First-principles data

ordered CdBe2Se1.5Te1.5 (P3m1), (0001) in-plane biaxial strain of +2.4% by DFT-PBEsol -> mean atomic volume 23.8 Å³ per atom
Sn3NbS3Se5 (P3m1) by rev-vdW-DF2 -> mean atomic volume 24.0 Å³ per atom
SiSSe (P2_1/c), +2% axial strain in the [001] direction by PET-OMAD-S+D3(BJ) (machine-learned potential) -> mean atomic volume 22.8 Å³ per atom
Bi4Sb2Te9 (Cm) by rev-vdW-DF2 -> mean atomic volume 34.1 Å³ per atom
K6OSe2 (P-3m1) by DFT-r2SCAN -> mean atomic volume 28.6 Å³ per atom
PbSn2ZnTe4 (P4mm), at 6 GPa by DFT-PBEsol -> mean atomic volume 26.9 Å³ per atom
Fe2Mn (Immm) by MEAM (force field) (remark: not the ground state) -> mean atomic volume 12.0 Å³ per atom
C22H14N2O2S (C2/c) by r2SCAN+D3(BJ) -> mean atomic volume 10.3 Å³ per atom; vs experiment: volume = 10.67 Å³/atom (293 K, diffraction)
MgCu5S3Te3 (P3m1) by DFT-r2SCAN -> mean atomic volume 21.6 Å³ per atom
MnCoTiSi2 (I-4m2) by MACE-MPA-0 (machine-learned potential) -> mean atomic volume 13.4 Å³ per atom
PuRu (Pm-3m) by AM05 (remark: doubtful) -> mean atomic volume 18.1 Å³ per atom; vs experiment: volume = 19.03 Å³/atom (diffraction)
ordered AlAs0.5Sb0.5 (R3m) by SevenNet-l3i5 (machine-learned potential) -> mean atomic volume 26.9 Å³ per atom
BaAu2AlSn (P4/nmm), at 1.5 GPa by DFT-PBEsol -> mean atomic volume 23.4 Å³ per atom
Ta2Se (P4/nmm), -2% biaxial strain in the (001) plane by BEEF-vdW -> mean atomic volume 19.4 Å³ per atom; vs experiment: unstrained Ta2Se (P4/nmm): volume = 18.67 Å³/atom (diffraction)
Fe3Co2Ga3 (R3m), at 3 GPa by PET-OMat-S (machine-learned potential) -> mean atomic volume 11.6 Å³ per atom
B4N2PSb (Cm) by PET-OMat-S (machine-learned potential) -> mean atomic volume 11.5 Å³ per atom
ordered CuCdP0.5Sb0.5 (R3m) by DFT-PBEsol -> mean atomic volume 20.4 Å³ per atom
Pd4In (Imma) by DFT-r2SCAN -> mean atomic volume 16.0 Å³ per atom
Cd3PbS2Te2 (R3m) by DFT-r2SCAN -> mean atomic volume 32.1 Å³ per atom
InGaS3 (Cmc2_1), -1% axial strain in the [001] direction by rev-vdW-DF2 -> mean atomic volume 22.4 Å³ per atom
V5C3P2 (R-3m) by SOGGA -> mean atomic volume 10.3 Å³ per atom
CoPd2IrGe8 (C2), at 3 GPa by DFT-r2SCAN -> mean atomic volume 15.9 Å³ per atom
FeCo4Pt (F-43m) by TM -> mean atomic volume 11.7 Å³ per atom
Sn2Te2Se (Cmc2_1), -0.75% axial strain in the [100] direction by DFT-PBEsol -> mean atomic volume 29.0 Å³ per atom
RhNiCu2Al4 (Imm2) by SevenNet-l3i5 (machine-learned potential) (remark: doubtful: it relaxed to a cell whose proportions differ from the given one's by over 8%) -> mean atomic volume 13.1 Å³ per atom
C34H22S4 (C2/m), at 1.5 GPa by rVV10 -> mean atomic volume 9.9 Å³ per atom; vs experiment: C34H22S4 (C2/m) at ambient pressure: volume = 11.16 Å³/atom (150 K, diffraction)
MnAu8Cu2 (C2/m), -0.75% biaxial strain in the (100) plane by DFT-PBEsol -> mean atomic volume 15.8 Å³ per atom
MgSO (Imm2) by AM05 -> mean atomic volume 14.5 Å³ per atom
Al3SbAs2 (P-3m1), ordering with P3m1 symmetry, 17% of pairs unlike by DFT-r2SCAN -> mean atomic volume 20.0 Å³ per atom
Ba2TlP2 (Cmc21) by DFT-PBEsol -> mean atomic volume 31.4 Å³ per atom
C6H6Ga2F2O4 (P-1) by rVV10 -> mean atomic volume 10.7 Å³ per atom
Gd2Au2In (P4/mbm) by MACE-MPA-0 (machine-learned potential) -> mean atomic volume 24.6 Å³ per atom